{"formula": "graphite (C)", "sg": "P63/mmc", "case": "+2% biaxial strain parallel to (0001)", "lab value": "unstrained C (graphite, P63/mmc): highest zone-centre phonon 1588 cm⁻¹ (E2u intralayer mode, IR active, infrared reflectance)", "xc": "LDA", "remark": "without LO-TO splitting", "highest optical phonon frequency at Γ [cm⁻¹]": 1445}
{"formula": "IrAl3", "sg": "Pm-3m", "xc": "PBE", "remark": "without LO-TO splitting", "highest optical phonon frequency at Γ [cm⁻¹]": 360}
{"formula": "cassiterite (O2Sn)", "case": "+2% biaxial strain parallel to (001)", "lab value": "unstrained O2Sn (rutile (cassiterite), P42/mnm): highest zone-centre phonon 773 cm⁻¹ (Raman)", "xc": "rigid-ion Morse (force field)", "remark": "without LO-TO splitting", "highest optical phonon frequency at Γ [cm⁻¹]": 812}
{"formula": "ClLaO", "sg": "P4/nmm", "case": "at the lattice parameters of YOCl", "xc": "PBEsol", "remark": "without LO-TO splitting", "highest optical phonon frequency at Γ [cm⁻¹]": 520}